Calculated properties

Pd7Tl in Fm-3m, on the lattice of Pd7Al by r²SCAN+D3(BJ) => density of states within about 0.2 eV of the Fermi energy 1.219 states/eV per atom
B19 TiAu martensite, at 5 GPa by DFT (r2SCAN) => density of states within about 0.2 eV of the Fermi energy 0.650 states/eV per atom, ⟨v_F⟩ 3.940 10⁵ m/s, near-E_F spin polarization 28.04 %, highest spin moment of any atom 0.861 Bohr magnetons [experiment: TiAu (orthorhombic Pmma) at ambient pressure: ordered moment 0.15 μB (for Ti, neutron diffraction)]
TiTa7 in #123, -1% axial strain in the [001] direction by MS-PBEl => density of states within about 0.2 eV of the Fermi energy 1.516 states/eV per atom
ordered MnSn0.5Ge0.5 in #107, +2% (001) biaxial strain by r²SCAN+SOC => density of states within about 0.2 eV of the Fermi energy 0.743 states/eV per atom, ⟨v_F⟩ 1.330 10⁵ m/s, strain energy 9.543 meV per atom, half-trace of the in-plane stress tensor (compression negative) 4.888 GPa
ScPd6Ge2 in #189 by DFT-PBEsol => density of states within about 0.2 eV of the Fermi energy 0.320 states/eV per atom, Hill shear modulus 45.57 GPa, E_Hill 125.0 GPa, single-crystal elastic constant C11 243.2 GPa, single-crystal elastic constant C12 154.8 GPa, single-crystal elastic constant C13 132.2 GPa
Cu2Si2PBi3 in #5 by WC => density of states within about 0.2 eV of the Fermi energy 0.195 states/eV per atom
Sc2Hf3N4 in P-3m1 by AM05 => density of states within about 0.2 eV of the Fermi energy 0.313 states/eV per atom
LuCuO3 in #167 by hybrid DFT (HSE06) => density of states within about 0.2 eV of the Fermi energy 0.158 states/eV per atom
PoSe3 in #229 by r²SCAN+SOC => density of states within about 0.2 eV of the Fermi energy 0.516 states/eV per atom, ⟨v_F⟩ 11.48 10⁵ m/s
MnCoTiSi2 in #119 by HSE12s => density of states within about 0.2 eV of the Fermi energy 0.220 states/eV per atom, near-E_F spin polarization 18.87 %, highest spin moment of any atom 3.609 Bohr magnetons
V4N in #221, in the Mn4N lattice by DFT (LDA) => density of states within about 0.2 eV of the Fermi energy 1.056 states/eV per atom
CdTiPt6 in #123 by DFT (r2SCAN) => density of states within about 0.2 eV of the Fermi energy 0.680 states/eV per atom
Hf2S in P63/mmc, -2.4% uniaxial strain along [1-100] by SCAN+rVV10 (remark: doubtful) => density of states within about 0.2 eV of the Fermi energy 0.462 states/eV per atom
Ir5Ni in #38, at 4 GPa by DFT-PBEsol => density of states within about 0.2 eV of the Fermi energy 1.314 states/eV per atom
ReTe2 in #187 by mBEEF => density of states within about 0.2 eV of the Fermi energy 0.699 states/eV per atom
K2Ag in #191 by DFT-PBEsol => density of states within about 0.2 eV of the Fermi energy 0.377 states/eV per atom, ⟨v_F⟩ 6.909 10⁵ m/s